Computed values

Ga4As3Sb (space group Pmm2)
functional: DFT-r2SCAN
volume per atom: 24.2 Å³ per atom

PbS (space group Cmcm)
functional: DFT (LDA)
volume per atom: 24.0 Å³ per atom
experimental value: PbS (Fm-3m): volume 25.98 Å³/atom (200 K, diffraction)

GaBNAs (space group #187), at the lattice parameters of AlBNAs
functional: HSE06@PBE
calculated bandgap energy: 1.04 eV

ordered Hg₀.₅Mg₀.₅S (space group #156)
functional: PBE+D3(BJ)
softest optical mode frequency at q = 0 (negative if unstable): 41.13 1/cm

ZrGeSi₂O₈ (space group #82), +1.5% (001) biaxial strain, out-of-plane dimension fixed
functional: DFT-PBEsol
effective mass of electrons: 0.40 m_0

PtS2, sheet
functional: GFN1-xTB (tight binding)
calculated lowest direct bandgap: 1.566 eV

Pb₂GeSiO₈ (space group #143)
functional: DFT-PBEsol
ΔH_f: -1.37 eV/atom

CuCl₂ (space group #123)
functional: r²SCAN+D3(BJ)
remark: doubtful: it includes the strain energy of another functional's geometry
ΔH_f: -0.44 eV/atom
experimental value: CuCl2 (C2/m): formation enthalpy -220.1 kJ/mol, or -0.7604 eV/atom (298 K)

Bi₅Sb₃Se₁₂ (space group #6)
functional: r²SCAN+D3(BJ)
volume per atom: 28.1 Å³ per atom

ZnHgCdTe₃ (space group #1), ordered Cm structure with 71% unlike-atom pairs
functional: Stillinger-Weber (force field)
volume per atom: 31.9 Å³ per atom

rock-salt AgCl (space group Fm-3m), at 1 GPa
functional: DFT-r2SCAN
calculated bandgap energy: 1.42 eV
experimental value: AgCl (rock-salt, Fm-3m) at ambient pressure: band gap 3.2 eV (300 K, indirect)

ordered Ge₀.₅Si₀.₅O₂ (space group #4), uniaxial [001] strain of -0.8%
functional: PBE0@PBE
calculated bandgap energy: 6.88 eV

PbZnI4 (space group R-3m)
functional: DFT-HSE06
calculated lowest direct bandgap: 2.884 eV

InSn (space group P63/mmc)
functional: DFT-PBE
electronic density of states near the Fermi level (within about 0.2 eV): 0.525 states/eV per atom
⟨v_F⟩: 10.01 10⁵ m/s

MoNaS₃ (space group #221)
functional: DFT-PBE
electronic density of states near the Fermi level (within about 0.2 eV): 0.564 states/eV per atom

ordered Si₀.₂₅Ge₀.₇₅O₂ (space group #5), (010) plane strained biaxially by -2.4%
functional: DFT-PBE
cell length a: 7.012 angstrom
b lattice parameter: 7.256 angstrom
unit-cell parameter c: 7.017 angstrom
crystal density: 3.478 g cm⁻³
mean distance to the closest neighbouring atom: 1.708 angstrom
shortest bond length from Si to its first coordination sphere: 1.633 angstrom

Ge₂SiC (space group #25), at 5 GPa
functional: DFT-PBEsol
d_max from Si to its first coordination shell: 2.311 angstrom
change in cell volume: -4.266 %

Y₂SeTe₂ (space group #187)
functional: MACE-MPA-0 (machine-learned potential)
elastic stiffness constant C44: 10.93 GPa
Poisson's ratio (Hill): 0.328
longitudinal sound velocity v_l (polycrystalline): 3.661 km/s
speed of sound (shear waves, polycrystal): 1.851 km/s
θ_D^el: 186.1 K

Ti₂ZrHfSi₄ (space group #47), at 5 GPa
functional: PET-OMat-S (machine-learned potential)
volume per atom: 15.7 Å³ per atom

InScYN₃ (space group #156), +3.6% shear deformation between [112̄0] and [0001]
functional: DFT (LDA)
remark: doubtful
directional harmonic mean hole mass ⟨1/m_h*⟩⁻¹: 0.498 m_0

Sn₂Zr₂SSe₇ (space group #8), (100) plane strained biaxially by -3%
functional: PBE+D3(BJ)
volume per atom: 24.1 Å³ per atom

ordered Ga₀.₅Al₀.₅Sb (space group #8), +6.75% shear deformation between [100] and [010]
functional: rSCAN
remark: doubtful
effective mass of electrons: 0.13 m_0

CoMnAs (space group #129), (001) plane strained biaxially by +2%
functional: AM05
total magnetic moment per atom: 1.05 μ_B/atom

PbZr₂Si (space group #31)
functional: DFT-PBE
cell length a: 3.963 angstrom
b lattice parameter: 7.571 angstrom
unit-cell parameter c: 5.746 angstrom
crystal density: 8.048 g cm⁻³
mean distance to the closest neighbouring atom: 2.762 angstrom